DFT results

Within GW (G₀W₀@r2SCAN), an isolated sheet of Sn2SeTe is found to have a share of 589 nm light that the free film absorbs of 32.47 % and a share of 193 nm light that the free film absorbs of 8.999 %.
In experiments on unstrained Mn2O3 (Pbca), the ordered moment is 3.5 μB (for Mn, 2 K, neutron powder diffraction). Mn2O3 [R-3, no. 148] (under biaxial strain of -3% in the (0001) plane) was studied in HSE06 hybrid DFT, where its largest spin moment on one atom equals 4.671 μB.
NbCr3C4 [Pm-3m, no. 221] (under biaxial strain of -2% in the (001) plane) was studied in DFT (PBEsol), where its density equals 6.970 g/cm³, its mean distance to the nearest neighbour equals 2.050 Å, its shortest distance from Cr to its first shell of neighbours equals 2.050 Å, its longest distance from Cr to its first shell of neighbours equals 2.105 Å and its strain normal to the (001) plane equals 0.648 %.
Within PBEsol+DMFT, CaCuOS [P4/nmm] is found to have a largest lasting moment of a d shell in the paramagnet of 0.004 μB, a largest instantaneous moment of a d shell of 0.154 μB and a mass enhancement of the quasiparticles of 1.000.
MgZr2Pt4Zn [R-3m, no. 166] (R-3m configuration, 100% heteroatomic pairs) was studied in DFT (PBEsol), where its volume equals 17 Å³/atom.
Within r2SCAN meta-GGA, MnPt2Al [Cmmm, no. 65] (remark: not the ground state) is found to have a net moment of 1.1 μB/atom.
Within DFT (PBEsol), Ag2CuAl9 [C2/m, no. 12] is found to have a density of 4.543 g/cm³, a mean distance to the nearest neighbour of 2.753 Å, a lattice constant a of 13.57 Å, a lattice constant b of 5.758 Å, a lattice constant c of 4.884 Å and a β of the conventional cell of 90.77 °.
Experimentally, unstrained ZnS (10-layer polytype, P63mc) has a volume of 19.76 Å³/atom (diffraction). Within DFT (PBEsol), ZnS [P3m1, no. 156] (under biaxial strain of +2% in the (10-10) plane) is found to have a volume of 20 Å³/atom.
Within DFT-LDA, Zr2CoZn [P4/mmm, no. 123] (in the Ti2CoZn lattice) is found to have a density of states within about 0.2 eV of the Fermi level of 0.779 states/eV per atom and a mean Fermi velocity of 3.260 10⁵ m/s.
Within DFT (PBEsol), Na3CrI6 [P-31c, no. 163] is found to have a lowest optical phonon at the zone centre (negative if imaginary) of 12.74 cm⁻¹.
Sr2Mg2SiGe [P4mm, no. 99] was studied in vdW-DF-cx, where its calculated band gap equals 0.0 eV.
Within PBEsol+SOC, SrNi2In2 [C2/m, no. 12] is found to have a density of states within about 0.2 eV of the Fermi level of 0.652 states/eV per atom.
Within HSE06+D3, C17H15NO4 [P1] (at 1.5 GPa) is found to have a calculated band gap of 3.4 eV.
LaPtPb2Si [I4mm, no. 107] was studied in rev-vdW-DF2, where its bulk modulus equals 68 GPa.
Within optB88-vdW+U, Pu2O2S [P-3m1, no. 164] (+2.4% axial strain in the [0001] direction) is found to have a largest spin moment on one atom of 5.096 μB.
Within DFT (PBEsol), Y3CuSe6 [P-1, no. 2] (+1% axial strain in the [001] direction) is found to have a volume of 24 Å³/atom.
HfTiS2Se2 [P-3m1] (-1% biaxial strain in the (0001) plane) was studied in r2SCAN+D3(BJ), where its strain normal to the (0001) plane equals 0.453 %.
Fe4IrRhSi2 [P-4m2, no. 115] was studied in PET-OMat-S (machine-learned potential), where its shear modulus (Hill average) equals 72.58 GPa, its Young's modulus (Hill average) equals 195.0 GPa, its elastic constant C11 equals 317.1 GPa, its elastic constant C12 equals 132.7 GPa, its elastic constant C13 equals 173.2 GPa and its elastic constant C33 equals 276.5 GPa.
When unstrained PbO2 (β, P42/mnm) is measured, the optical gap is 1.7 eV. pyrite-type PbO2 (under biaxial strain of +0.5% in the (001) plane) was studied in mBEEF, where its calculated band gap equals 0.0 eV.
Within MACE-MPA-0 (machine-learned potential), Rb2LiAlH6 [Fm-3m, no. 225] is found to have a bulk modulus of 31 GPa.
Within rMS-RPBEl, CaCu2SiSe3Te [Amm2] (Cm order with 41% unlike pairs) (remark: doubtful: it includes the strain energy of another functional's geometry) is found to have an energy relative to the Cm order with 54% unlike pairs of 3.540 meV/atom.
Within HSE06 hybrid DFT, BaCF [C2/m, no. 12] (+4.5% shear deformation between [100] and [010]) is found to have a mean distance to the nearest neighbour of 2.188 Å, a shortest distance from C to its first shell of neighbours of 1.251 Å and a longest distance from C to its first shell of neighbours of 1.251 Å.
Within HSE03, NbW5Mo [Fmm2, no. 42] (under biaxial strain of -2% in the (010) plane) is found to have a calculated band gap of 0.0 eV.
Within SOGGA, ScNiCr2O6 [R3, no. 146] is found to have a net moment of 0.3 μB/atom.